| compound | space group | system | experiment | theory | remark | result |
|---|---|---|---|---|---|---|
| C2 Te1 Zn5 | P-62m | - | - | PBE | without LO-TO splitting | highest-frequency Γ mode without LO–TO splitting 769 cm⁻¹ |
| ZrNbNi2 | Pm | -3.6% uniaxial strain along [010] | - | LDA | - | density of states within about 0.2 eV of the Fermi energy 1.110 states/eV per atom; ⟨v_F⟩ 2.133 10⁵ m/s |
| Cu3 S4 Zn1 | P3m1 | - | - | r2SCAN | - | density of states within about 0.2 eV of the Fermi energy 0.645 states/eV per atom |
| hexagonal LaCl₃ | - | - | static permittivity 8.02 (hexagonal, single crystal, in the basal plane, 82 K, IR reststrahlen reflection fit) | PBE | - | low-frequency dielectric constant 10.2 |
| B1 Ga2 N4 Sb1 | P-6m2 | - | - | MACE-MPA-0 (machine-learned potential) | doubtful: it includes the strain energy of another functional's geometry | formation energy from the elements 0.77 eV atom⁻¹ |
| Bi2 Ni2 Sr1 Ti1 | R3m | -1.6% biaxial strain in the (0001) plane | - | PBEsol | - | lattice parameter a 4.301 Å; c-axis lattice parameter 24.37 Å; crystal density 8.560 g/cm3; average nearest-neighbor distance 2.576 Å; shortest Ti–neighbor distance in the first coordination shell 2.320 Å; largest Ti–ligand distance in the first coordination shell 2.320 Å |
| 3R-MoSe2 | R3m | +1.5% biaxial strain in the (0001) plane | MoSe2 (1H monolayer, P63/mmc): electron mass 0.8 m_e (monolayer, temperature dependence of Shubnikov-de Haas oscillation amplitude) | GFN1-xTB (tight binding) | doubtful: it relaxed to a cell whose proportions differ from the given one's by over 8% | effective mass of electrons 0.91 m₀ |
| In1 Ti1 | Pm-3m | - | - | PBEsol | doubtful | net magnetic moment μ 0.00 μB per atom |
| C4 Hf1 Nb2 V1 | R3m | +0.5% biaxial strain in the (0001) plane | - | PBE | - | out-of-plane strain ε_⊥ for the (0001) orientation -0.331 % |
| CoNi2Si6 | Immm | - | - | LDA | - | volume per atom 12.4 Å^3/atom |
| Na3As-type Li₃P | - | - | volume 14.63 Å³/atom (167 K, diffraction) | PBEsol | doubtful | volume per atom 14.3 Å^3/atom |
| Cr1 O2 Pt1 | C2/m | - | - | CHGNet 0.3.0 (machine-learned potential) | doubtful | volume per atom 11.7 Å^3/atom |
| Pb2 S3 Sn1 | Immm | +4.5% biaxial strain in the (001) plane | - | PBEsol | - | volume per atom 26.4 Å^3/atom |
| fluorite CdF₂ | - | +0.8% biaxial strain in the (111) plane | unstrained CdF2 (C1 (fluorite), Fm-3m): refractive index 1.56 (at 589 nm); unstrained CdF2 (fluorite, Fm-3m): electronic permittivity 2.4 (80 K) | PBE | - | lowest optical phonon frequency at Γ (imaginary shown as negative) 191.4 cm⁻¹; relative permittivity ε_r (electronic contribution, averaged over directions) 2.819; long-wavelength index of refraction (isotropic average) 1.679; signed birefringence (n_ε − n_ω) 0.000 |
| In3 Sb3 Se4 Te5 | Cm | - | - | PBE+D3(BJ) | - | avg. NN distance at the In site (6 neighbors) 2.927 Å |
| Hf6 N7 Zr1 | C2/m | +1.6% biaxial strain in the (001) plane | - | PET-OMat-S (machine-learned potential) | - | volume per atom 12.0 Å^3/atom |
| Al2 Ni1 Pt1 | Pmn2₁ | +1.5% biaxial strain in the (100) plane | - | PBE | - | volume per atom 14.3 Å^3/atom |
| Mn3 Mo3 Pt2 | P-6m2 | +0.8% uniaxial strain along [1-100] | - | PET-MAD-S 1.6 (machine-learned potential) | - | strain energy per atom 0.566 meV per atom; applied uniaxial stress (σ > 0 for tension) 1.598 GPa |
| B2 BeCo | - | - | - | PBE | without LO-TO splitting | highest-frequency Γ mode without LO–TO splitting 523 cm⁻¹ |
| Cu1 La1 O1 Se1 | P4/nmm | -2% uniaxial strain along [100] | unstrained Cu1 La1 O1 Se1 (P4/nmm): band gap 2.8 eV (powder, diffuse reflectance absorption edge) | PBEsol | - | computed minimum direct energy gap 1.408 eV |
| ordered W₀.₇₅Mo₀.₂₅O₂ | P-6m2 | - | - | PBE0@PBE | - | computed electronic band gap 1.71 eV |
| Hf1 Pt1 Si1 | F-43m | - | - | PET-OMat-S (machine-learned potential) | - | v_L (polycrystal) 4.847 km s⁻¹; shear sound speed (polycrystalline) 2.510 km s⁻¹; Debye characteristic temperature from elastic data 314.4 K |
| Hg1 P4 Pd1 | Pc | - | - | PW91 | doubtful: the gap is so narrow that the bands may be inverted | effective mass of electrons 0.47 m₀ |
| Ag1 Al1 | P-6m2 | +2% biaxial strain in the (0001) plane, other dimensions held | - | PBE | - | density of states within about 0.2 eV of the Fermi energy 0.262 states/eV per atom; ⟨v_F⟩ 9.831 10⁵ m/s |
| argutite (GeO₂) | - | +2.25% shear strain between [100] and [001] | - | PET-MAD-S 1.6 (machine-learned potential) | - | strain energy per atom 2.284 meV per atom; τ 3.496 GPa |
| C3 N3 Nb2 Zr4 | P-3m1 | P-3m1 order with 17% unlike pairs | - | WC | doubtful: it includes the strain energy of another functional's geometry | configurational energy relative to the ordered P-3m1 structure containing 33% unlike pairs 9.799 meV per atom |
| ZrSiC2 | P63mc | +1.5% biaxial strain in the (0001) plane, other dimensions held | - | GLLB-SC | - | hole effective mass m_h* harmonically averaged over directions 1.031 m₀ |
| Bi1 Hf2 Na1 O6 | Fm-3m | on the lattice of NaBiTi2O6 | - | r2SCAN | - | average nearest-neighbor distance 2.093 Å; avg. NN distance at the Hf site (6 neighbors) 1.933 Å |
| ordered In₀.₇₅Ga₀.₂₅Te | I422 | - | - | PET-MAD-S 1.6 (machine-learned potential) | - | volume per atom 32.2 Å^3/atom |
| Ba2 O6 Pb1 Sn1 | Fm-3m | - | - | r2SCAN | - | volume per atom 15.0 Å^3/atom |
| NbZr2CN2 | Immm | on the lattice of HfZr2CN2 | - | PBE | - | density of states within about 0.2 eV of the Fermi energy 0.367 states/eV per atom |
| Ca1 O6 Sc2 Zr1 | P2₁/c | - | - | PBEsol | - | computed minimum direct energy gap 3.264 eV |